First-principles data

| crystal | space group | system | theory | remark | result | measured |
|---|---|---|---|---|---|---|
| CrMn22B3C3 | R3m, #160 | - | PBE | - | volume per atom 9.8 Å³ per atom | - |
| BaSn3O4 | - | sheet | PBEsol | - | ⟨dNN⟩ 2.186 angstrom; separation of the outermost nuclei along the surface normal 2.488 angstrom; length of lattice vector a 4.248 angstrom; b-axis lattice constant 7.173 angstrom; average of the 4 shortest interatomic distances from the Ba site 2.496 angstrom | - |
| NiO | Fm-3m, #225 | 20 GPa | PBEsol | doubtful; without LO-TO splitting | top zone-centre optical mode 439 cm^-1 | NiO (Fm-3m): highest zone-centre phonon = 399 cm⁻¹ (at room temperature, by infrared reflectivity, on a single crystal) |
| gamma-WO3 | - | - | HSE06@PBE | - | calculated band gap 2.79 eV | band gap = 2.8 eV (n-type) |
| In2V2O3S3 | C2, #5 | (001)-plane biaxial strain: +1.6% | PBE | - | maximum first-shell bond length around oxygen 2.148 angstrom; out-of-plane strain ε⊥ for the (001) orientation -1.310 % | - |
| InAl5N6 | R3, #146 | - | SevenNet-l3i5+D3(BJ) (machine-learned potential) | - | volume per atom 11.1 Å³ per atom | - |
| Ga2SeS | - | 2D sheet, biaxial in-plane strain ε = -2% | r²SCAN | - | calculated direct gap Eg,dir 3.021 eV | - |
| MnCoPtNi | Pmmm, #47 | - | SevenNet-l3i5 (machine-learned potential) | - | volume per atom 12.7 Å³ per atom | - |
| TiSiC2 | P3m1, #156 | (0001)-plane biaxial strain: -0.75% | MACE-MPA-0+D3(BJ) (machine-learned potential) | - | volume per atom 11.3 Å³ per atom | - |
| Au5Bi | R32, #155 | - | PBE+D3 | - | density of states within about 0.2 eV of the Fermi energy 0.243 states/eV per atom | - |
| WSeS | P-6m2 | -2.25% uniaxial strain along [11-20], other dimensions held | PBE+D3(BJ) | - | hole effective mass (harmonic mean over directions) 0.854 m_0; strain energy 7.289 meV atom⁻¹; σ_uniaxial (tensile > 0) -5.620 GPa | - |
| FeSi-type RuGe | - | - | LDA | - | D_calc 10.41 g/cm³; ⟨dNN⟩ 2.435 angstrom; length of lattice vector a 4.804 angstrom; average of the 13 shortest interatomic distances from the Ge site 2.768 angstrom | a = 4.85 Å (cubic) |
| moschelite (HgI) | - | under uniaxial strain of -0.75% in the [100] direction | BLYP+D3(BJ) | doubtful: the gap is so narrow that the bands may be inverted | me* 0.13 m_0 | - |
| SrBaTi2O6 | P4/mmm, #123 | - | GLLB-SC | - | calculated direct gap Eg,dir 3.782 eV | SrBaTi2O6 (alloy, Pm-3m): smallest direct gap = 3.96 eV (film, optical transmittance) |
| WMoS2Se2 | P3m1, #156 | (0001)-plane biaxial strain: -2% | HSE06@PBE | - | calculated band gap 0.90 eV | WMoS2Se2 (alloy, P63/mmc): optical gap = 1.74 eV (nanostructure, UV-Vis absorbance) |
| Fe2Ni3 | P-3m1, #164 | - | revTPSS | - | density of states within about 0.2 eV of the Fermi energy 1.083 states/eV per atom; degree of spin polarisation around EF -69.33 %; largest local spin magnetic moment μ_spin 2.585 μB | - |